{"compound": "Ni6CuAu", "space_group": "#10", "method": "DFT (r2SCAN)", "unit-cell edge length a [angstrom]": 4.394, "lattice parameter b [angstrom]": 2.578, "c [angstrom]": 8.379, "density ρ [g/cm^3]": 10.90, "mean nearest-neighbour (NN) spacing [angstrom]": 2.472, "conventional-cell β [degrees]": 100.6}
{"compound": "In3GaP2Sb2", "space_group": "Amm2", "method": "DFT (r2SCAN)", "unit-cell edge length a [angstrom]": 4.306, "lattice parameter b [angstrom]": 8.682, "c [angstrom]": 12.30, "density ρ [g/cm^3]": 5.197, "mean nearest-neighbour (NN) spacing [angstrom]": 2.574}
{"compound": "Sn6S2PoTe3", "space_group": "#12", "method": "DFT (r2SCAN)", "unit-cell edge length a [angstrom]": 7.560, "lattice parameter b [angstrom]": 13.48, "c [angstrom]": 7.610, "density ρ [g/cm^3]": 6.247, "mean nearest-neighbour (NN) spacing [angstrom]": 2.944, "conventional-cell β [degrees]": 110.3}
{"compound": "Cu3AuS2", "space_group": "R32", "method": "DFT (r2SCAN)", "unit-cell edge length a [angstrom]": 6.932, "c [angstrom]": 8.162, "density ρ [g/cm^3]": 6.626, "mean nearest-neighbour (NN) spacing [angstrom]": 2.187, "shortest center-to-vertex distance in the S coordination polyhedron [angstrom]": 2.162, "maximum distance from S to its first-shell neighbors [angstrom]": 2.309}
{"compound": "GdNiBi2", "space_group": "#129", "method": "DFT (PBEsol)", "unit-cell edge length a [angstrom]": 4.488, "c [angstrom]": 9.312, "density ρ [g/cm^3]": 11.22, "mean nearest-neighbour (NN) spacing [angstrom]": 2.883}
{"compound": "Y3GaO6", "space_group": "Cmc21", "system": "+1.6% uniaxial strain along [100]", "method": "hybrid DFT (HSE06)", "unit-cell edge length a [angstrom]": 8.972, "lattice parameter b [angstrom]": 11.04, "c [angstrom]": 5.373, "density ρ [g/cm^3]": 5.395, "mean nearest-neighbour (NN) spacing [angstrom]": 2.030, "shortest center-to-vertex distance in the Y coordination polyhedron [angstrom]": 2.193, "experiment": "Y3GaO6 (Cmc21): a = 8.843, b = 11.098, c = 5.398 Å (powder, 295 K, X-ray diffraction, on the paper's own axes)"}
{"compound": "TiSn3S6Se2", "space_group": "C2", "system": "-0.8% biaxial strain in the (100) plane", "method": "DFT (r2SCAN)", "unit-cell edge length a [angstrom]": 12.65, "lattice parameter b [angstrom]": 7.335, "c [angstrom]": 7.332, "density ρ [g/cm^3]": 4.429, "mean nearest-neighbour (NN) spacing [angstrom]": 2.516, "shortest center-to-vertex distance in the S coordination polyhedron [angstrom]": 2.384}
{"compound": "NbNi4", "space_group": "R-3m", "method": "DFT (r2SCAN)", "unit-cell edge length a [angstrom]": 2.602, "c [angstrom]": 31.19, "density ρ [g/cm^3]": 8.928, "mean nearest-neighbour (NN) spacing [angstrom]": 2.485}